Simulation summary

When Zn3CdO2S2 in C2, no. 5 ((001)-plane biaxial strain: +3%, cell clamped out of plane) is calculated with hybrid DFT (HSE06), the calculated minimum direct band gap is 1.922 eV, the strain energy is 18.34 meV per atom and the mean in-plane normal stress in the tension-positive convention is 5.578 GPa.
When Sn3Ge2Si in P3m1, no. 156 is calculated with hybrid DFT (HSE06) (remark: doubtful), the calculated minimum direct band gap is 0.264 eV.
When MgSc2SiN4 in I-42m, no. 121 is calculated with HISS, the calculated minimum direct band gap is 4.711 eV.
When Cs2SeSO5 in P1, no. 1 is calculated with hybrid DFT (HSE06), the calculated minimum direct band gap is 5.184 eV.
We ran HSE12s+SOC on Cs2Ag2TiS4 in C222, no. 21 and found that its calculated minimum direct band gap is 3.241 eV, its harmonic mean of the directional hole effective masses is 0.820 m_e, its G_VRH is 9.96 GPa, its Hill-averaged Young's modulus is 25.98 GPa, its Voigt-Reuss-Hill Poisson ratio ν_VRH is 0.305 and its longitudinal acoustic velocity (polycrystalline average) is 2.908 km s⁻¹.
We ran HSE12+SOC on Cs2ZrCl6 in P-3m1, no. 164 and found that its calculated minimum direct band gap is 5.511 eV, its G_VRH is 4.33 GPa, its Hill-averaged Young's modulus is 11.28 GPa, its elastic stiffness constant C11 is 23.47 GPa, its elastic stiffness constant C12 is 7.63 GPa and its elastic stiffness constant C13 is 3.65 GPa. In the lab, Cs2ZrCl6 (Fm-3m) shows an optical gap of 4.77 eV (nanostructure, UV-visible absorption onset).
When ZrSn3S7Se in P3m1 (+1.12% shear strain between [11-20] and [1-100]) is calculated with AK13, the calculated minimum direct band gap is 1.545 eV.
When Al5PAsSb3 in Imm2, no. 44 (P = 3 GPa) is calculated with DSH, the calculated minimum direct band gap is 1.684 eV.
We ran GAM on CsInW2O8 in P-3m1 (-2% biaxial strain in the (10-10) plane) and found that its calculated minimum direct band gap is 4.686 eV.
We ran hybrid DFT (HSE06) on wurtzite GaN in P6_3mc, no. 186 ((11-20)-plane biaxial strain: +3%, cell clamped out of plane) and found that its calculated minimum direct band gap is 2.615 eV. When unstrained GaN (2H, P63mc) is measured, the band gap is 3.4 eV.
We ran DFT-LDA on Ra3SrSe4 in Cmmm, no. 65 (lattice parameters set to Ra3SrS4 values) and found that its calculated minimum direct band gap is 1.472 eV.
We ran DD-r2SCANH on Sr3PtO4 in I4/mmm (on the lattice of Ba3PtO4) and found that its calculated minimum direct band gap is 4.215 eV.